First-principles data

| formula | space group | case | functional | calculated E_gap [eV] | experiment |
|---|---|---|---|---|---|
| wurtzite MgSe | P63mc | at 3 GPa | DFT (LDA) | 2.75 | MgSe (zincblende, F-43m) at ambient pressure: band gap 4.0 eV |
| rock salt ZrN | Fm-3m, no. 225 | at 5 GPa | optB88-vdW | 0.00 | ZrN (Fm-3m) at ambient pressure: band gap 0 eV (a metal, no gap) |
| SrF2 | Fm-3m, no. 225 | on the lattice of BaF2 | DFT-r2SCAN | 6.56 | - |
| cubic perovskite SrCsCl3 | - | - | PBEsol+D3 | 5.04 | - |
| parascandolaite (MgKF3) | - | on the lattice of RbMgF3 | HSE06@PBE | 9.10 | - |
| rock-salt SrTe | Fm-3m | - | GW (G₀W₀@PBE) | 2.74 | smallest direct gap 3.6 eV (optical spectroscopy) |
| antifluorite Na2Se | Fm-3m | +0.5% biaxial strain in the (111) plane | RPBE | 2.09 | - |
| wurtzite BeTe | P63mc, no. 186 | - | DFT-PBEsol | 2.11 | BeTe (zincblende, F-43m): band gap 2.7 eV |
| Mg2C | Fm-3m, no. 225 | - | DFT-PBE | 0.88 | - |
| zinc-blende BP | F-43m | at 20 GPa | HSE06@PBE | 1.82 | BP (adamantine, F-43m) at ambient pressure: band gap 2.0 eV (300 K) |
| alpha-AlF3 | - | +3% biaxial strain in the (0001) plane | PBE0@PBE | 10.77 | unstrained AlF3 (R-3c): band gap 11.0 eV (approximate value) |
| wurtzite SiC | - | +3% biaxial strain in the (10-10) plane | DFT-PBE | 2.13 | unstrained SiC (2H, P63mc): band gap 3.2 eV |
| AgNO3 | R-3c, no. 167 | - | LAK | 2.11 | - |
| wurtzite ZnTe | P63mc | at 3 GPa | DFT (LDA) | 1.38 | ZnTe (P63mc): band gap 2.3 eV (nanostructure, micro-photoluminescence of single nanowires at room temperature) |
| hexagonal LiI | - | +3% shear strain between [11-20] and [0001] | HSE06@PBE | 5.27 | LiI (P63mc): optical gap 6.12 eV (film, exciton spectrum) |
| LuBSe3 | R-3c | - | DFT-PBEsol | 1.55 | - |